| Compound | Symmetry | Case | Theory | Mean atomic volume [A^3/atom] | measured |
|---|---|---|---|---|---|
| HfSiO4 | No. 164 | P = 1 GPa | CHGNet 0.3.0 (machine-learned potential) | 22.4 | HfSiO4 (I41/amd) at ambient pressure: volume 10.73 Å³/atom (diffraction) |
| GeSc2Se2Te2 | No. 119 | - | PET-OMat-S (machine-learned potential) | 26.9 | - |
| CdHgSSe | Pmm2 | - | PBE | 28.4 | - |
| Co9Pt2Pd | P4/mmm | - | EAM (force field) | 12.0 | - |
| CuY3S3TeSe | No. 174 | - | PBEsol | 34.4 | - |
| KPd2As2 | P4/mmm | - | PBE | 21.0 | - |
| TaSiCSn | Pmm2 | - | r2SCAN | 16.9 | - |
| α-Fe | - | (001) in-plane biaxial strain of +1.5% | PBE | 11.5 | unstrained Fe (Im-3m): volume 11.84 Å³/atom (diffraction) |
| layered perovskite Sr2RuO4 | No. 139 | - | MACE-MPA-0 (machine-learned potential) | 14.1 | volume 13.63 Å³/atom (295 K, diffraction) |
| gamma-Ca2SiO4 | Pnma | - | PBEsol | 13.6 | volume 14.02 Å³/atom (diffraction) |
| Hf5GaSn3 | No. 193 | - | PBE | 21.3 | - |
| RhRu2Al6 | No. 12 | P = 15 GPa | MACE-MPA-0 (machine-learned potential) | 15.4 | - |
| ordered InBr0.5I0.5 | No. 8 | - | PET-OMAD-S (machine-learned potential) | 32.6 | - |
| ordered Hf0.5Ti0.5O2 | No. 5 | (001) in-plane biaxial strain of -2% | optB88-vdW | 12.8 | - |
| VW2GeSi5 | No. 107 | - | PET-OMat-S (machine-learned potential) | 13.7 | - |
| PbZn2SeTe2 | No. 8 | - | PBEsol | 29.9 | - |
| GaSn | No. 194 | - | PBE | 25.0 | - |
| ordered GaAs0.625Sb0.375 | No. 8 | - | PBE | 26.1 | - |
| HfSiC2 | P63mc | -0.75% biaxial strain in the (0001) plane | PBEsol | 12.9 | - |
| Ga7YP8 | No. 156 | - | PBE | 22.1 | - |
| Zr2PtNi | No. 123 | - | PBEsol | 17.1 | - |
| Nb3WC2 | Cm | - | PBEsol | 13.4 | - |
| TiSi5C5Sn | No. 6 | - | PBEsol | 13.5 | - |
| ordered CoNiGe0.5Si1.5 | No. 6 | - | vdW-DF | 13.1 | - |